First-principles data

1. BiSr₂SbO₆ [R3̄]: vdW-DF computed direct band gap 2.179 eV
2. Ba₄N₂FBr [R3̄m]: PBEsol formation energy from the elements -1.57 eV per atom
3. IrO2 [Pa-3]: vdW-DF3-opt2 average volume per atom 9.8 Å³ per atom; vs experiment: IrO2 (P42/mnm): volume = 10.68 Å³/atom (diffraction)
4. InNbMg₂ [P4/mmm]: r2SCAN+SOC density of electronic states g(E) within roughly 0.2 eV on either side of the Fermi level 0.356 states/eV per atom, average electron speed at the Fermi level 4.477 10⁵ m/s
5. CdInIr₂ [P4/mmm]: MACE-MPA-0 (machine-learned potential) average volume per atom 17.0 Å³ per atom
6. NbPtAl2 [P4/mmm]: PBEsol+DMFT largest long-lived d-shell local moment in the paramagnetic state 0.103 μ_B, largest instantaneous d-shell magnetic moment 1.712 μ_B, m*/m_band 1.081
7. GaLaSiN [P4/nmm]: HSE06 density of electronic states g(E) within roughly 0.2 eV on either side of the Fermi level 0.322 states/eV per atom
8. AgLi2LaP2 [P-3m1]: PBEsol average volume per atom 17.4 Å³ per atom